{"formula": "HfTaGaC", "sg": "P-3m1", "case": "+1% biaxial strain in the (11-20) plane", "xc": "GGA-PBEsol", "remark": "without LO-TO splitting", "highest Γ-point phonon frequency [cm⁻¹]": 665}
{"formula": "rock-salt magnesium selenide", "sg": "#225", "case": "ε_biax = +1.5% in the (110) plane", "xc": "HSE", "calculated direct band gap [eV]": 3.298, "lab value": "unstrained MgSe (zinc blende, F-43m): band gap = 4.05 eV (300 K)"}
{"formula": "CaRhO6I", "sg": "#149", "case": "at the lattice parameters of BaRhO6I", "xc": "GGA-PBEsol", "calculated direct band gap [eV]": 1.168}
{"formula": "Pb3CdS2Se2", "sg": "#160", "case": "uniaxial [11-20] strain of -4.5%, laterally clamped", "xc": "GGA-PBEsol", "remark": "without LO-TO splitting", "highest Γ-point phonon frequency [cm⁻¹]": 247}
{"formula": "Na2HgBr2Cl2", "sg": "Cmmm", "xc": "HSE", "calculated Eg [eV]": 2.80}
{"formula": "ordered Ga0.4Al0.6N", "sg": "#139", "case": "pressure: 6 GPa", "xc": "HSE", "calculated direct band gap [eV]": 4.499, "lab value": "Ga0.4Al0.6N (alloy, P63mc): band gap = 5.0 eV (film, 10 K, band-edge photoluminescence peak)"}
{"formula": "TaTiRu4Rh2", "sg": "#123", "xc": "HSE", "remark": "doubtful: it includes the strain energy of another functional's geometry", "ΔHf [eV per atom]": -0.42}
{"formula": "Li2GaO2F", "sg": "#164", "xc": "PET-OMAD-S (machine-learned potential)", "c44 [GPa]": 44.84, "VRH Poisson's ratio": 0.245, "aggregate compressional wave velocity VP [km/s]": 6.736, "isotropic aggregate VS [km/s]": 3.915, "elastic-constant Debye temperature TD [K]": 629.9}
{"formula": "β-tin(IV) nitride", "sg": "#176", "xc": "DD-RSH-CAM", "calculated Eg [eV]": 1.64, "lab value": "Sn3N4 (γ, spinel, Fd-3m): band gap = 1.55 eV"}
{"formula": "InAl4P3As2", "sg": "#44", "xc": "SevenNet-l3i5 (machine-learned potential)", "volume per atom [Å3/atom]": 23.0}
{"formula": "Pb2MgSn2S5", "sg": "R-3m", "case": "on the lattice of Pb2CdSn2S5", "xc": "HSE", "calculated Eg [eV]": 0.50}
{"formula": "CuAgAl2O4", "sg": "P-6m2", "case": "1 + 1 superlattice", "xc": "GGA-PBEsol", "volume per atom [Å3/atom]": 10.4}